Cd2HgSTe2 (space group Cm, #8) by Stillinger-Weber (force field) => shear modulus (VRH average) 21.49 GPa, Hill Young's modulus EH 56.02 GPa, νH 0.303, vL (polycrystal) 3.436 km s⁻¹, S-wave velocity of the polycrystalline material 1.826 km s⁻¹, ΘD (elastic) 194.2 K
TaNO (space group I41md), +0.75% biaxial strain in the (001) plane by r2SCAN => V/N 13 A^3/atom [observed: unstrained TaNO (P21/c): volume = 10.76 Å³/atom (diffraction)]
NbCo3Al2 (space group P4/mmm) by HSE06 => heat of formation -0.2 eV atom⁻¹
Ga3NiSi2Y3 (space group P-62m, #189) by r2SCAN => basal-plane resistivity due to electron-phonon scattering at 300 K 43.20 μΩ-cm, c-axis resistivity due to electron-phonon scattering at 300 K 49.48 μΩ-cm, λe-ph 0.513, electronic MFP λe (T = 300 K) 5.239 nm
Hf2Ru (space group P4/mmm) by GAM => wavenumber of the lowest-lying optical phonon at the Brillouin zone centre (negative if imaginary) 73.95 1/cm
NiAs-type titanium monoarsenide, under 4 GPa pressure by HSE06 => V/N 17 A^3/atom
NiSiZn (space group Imma, #74), in the unit cell of NiZnGa by PBEsol => average DOS within approximately ±0.2 eV of the Fermi level 0.539 states/eV per atom, maximum local spin moment 0.000 μ_B
CGe4Si (space group P3m1, #156), under 6 GPa pressure by LDA => computed electronic band gap 0.0 eV
AgInMnZn (space group P4mm, #99) by HSE06 => DOS spin polarization near EF -10.71 %, maximum local spin moment 4.329 μ_B
Al3As4In3Sb2 (space group P3m1, #156), -3% (11-20) biaxial strain, out-of-plane dimension fixed by DSH => computed electronic band gap 1.2 eV
CuAl3As2Se2 (space group P-4m2) by PET-OMAD-S (machine-learned potential) => C44 40.86 GPa, νH 0.306, vL (polycrystal) 5.065 km s⁻¹, S-wave velocity of the polycrystalline material 2.676 km s⁻¹, ΘD (elastic) 317.7 K
CSi2Sn (space group Fmm2, #42), (010) biaxial strain, ε = -1.5% by BEEF-vdW => total energy per atom referenced to zero strain 5.676 meV/atom, direction-averaged in-plane stress σip (positive for tension) -3.183 GPa
lanthanum yttriate (space group P-3m1, #164) by PBEsol => computed lowest direct bandgap 3.864 eV
AgLiNaSb (space group P63mc, #186), (0001) biaxial strain, ε = +0.5% by PBEsol0 => computed electronic band gap 1.0 eV
MgPdZn (space group Amm2) by HSE06 => average DOS within approximately ±0.2 eV of the Fermi level 0.212 states/eV per atom
GeInPd5 (space group P4/mmm, #123) by r2SCAN => mass per unit volume 10.60 g/cm^3, mean nearest-neighbor separation 2.595 angstrom, lattice constant a 4.021 angstrom, c-axis length 6.974 angstrom, average nearest-neighbor distance at the 12-coordinate In site 2.842 angstrom